Calculated properties

rock-salt NaBr [Fm-3m] by DFT-PBEsol => atomic volume 26.1 Å3/atom [expt.: volume 26.65 Å³/atom (305 K, diffraction)]